We ran HSE06 on tetragonal CdCuZn$_2$ (space group P4/mmm) and found that its density of states within about 0.2 eV of the Fermi energy is 0.154 states/eV per atom. When ilmenite-type MgGeO3 (space group R-3) (+3% biaxial strain in the (10-10) plane) is calculated with PBEsol (remark: without LO-TO splitting), the highest-frequency Γ mode without LO–TO splitting is 661 1/cm. Measurements on unstrained MgGeO3 (R-3) find a highest zone-centre phonon of 722 cm⁻¹ (powder, Raman and infrared spectroscopy). When orthorhombic TiPdCu$_2$ (space group Pmmn) (same cell size and shape as TiPdAu$_2$) is calculated with PBEsol, the electrical resistivity at 300 K is 47.8 μΩ·cm. We ran BEEF-vdW on monoclinic BeCu$_2$Br$_3$Cl (space group Cm) and found that its m$_h$* (harmonic average over directions) is 1.746 mₑ and its energy of mixing ΔE$_{mix}$ (reference states: BeCu$_2$Cl$_4$ and BeCu$_2$Br$_4$, both in space group I$\bar{4}$2m) is 2.402 meV atom⁻¹. When trigonal Mn$_2$SnNi$_9$ (space group P$\bar{3}$m1) is calculated with MACE-MPA-0 (machine-learned potential), the Hill shear modulus is 89.93 GPa, the Hill Young's modulus E$_H$ is 231.9 GPa, the stiffness matrix element C11 is 324.3 GPa, the stiffness matrix element C12 is 125.1 GPa, the stiffness matrix element C13 is 104.6 GPa and the stiffness matrix element C33 is 331.5 GPa. We ran PBEsol on cubic Mg$_3$ZnO$_4$ (space group Pm$\bar{3}$m) (-4.5% [111] uniaxial strain) and found that its strain energy per atom is 18.81 meV atom⁻¹ and its axial stress under uniaxial loading (tensile positive) is -13.46 GPa. We ran r2SCAN on monoclinic Ag$_2$HgSnS$_3$Se (space group Cm) (+1% [010] uniaxial strain) and found that its calculated lowest direct band-gap energy E$_{dir}$ is 0.185 eV. When cubic ZnTiF$_6$ (space group Fm$\bar{3}$m) (under biaxial strain of -1.5% in the (001) plane) is calculated with PBEsol (remark: without LO-TO splitting), the highest-frequency Γ mode without LO–TO splitting is 693 1/cm. We ran LDA on orthorhombic Hg$_2$SeTe (space group Pmc2$_1$) (remark: doubtful: it includes the strain energy of another functional's geometry) and found that its formation energy is -0.17 eV per atom. When SnCl4 (space group C2/c) (at 3 GPa) is calculated with HSE06+D3(BJ), the lowest zone-centre optic mode frequency (negative when imaginary) is 50.00 1/cm. We ran PBEsol on cubic RhCuAl$_2$ (space group Fm$\bar{3}$m) and found that its stiffness matrix element C44 is 104.5 GPa, its directionally averaged bare plasma frequency is 7.332 eV, its (ρλ)_avg over directions is 8.117 10⁻¹⁶ Ω m² and its Voigt-Reuss-Hill Poisson ratio ν$_{VRH}$ is 0.355. We ran PBEsol on orthorhombic Nb$_5$Zn (space group Cmmm) (remark: without LO-TO splitting) and found that its highest-frequency Γ mode without LO–TO splitting is 236 1/cm.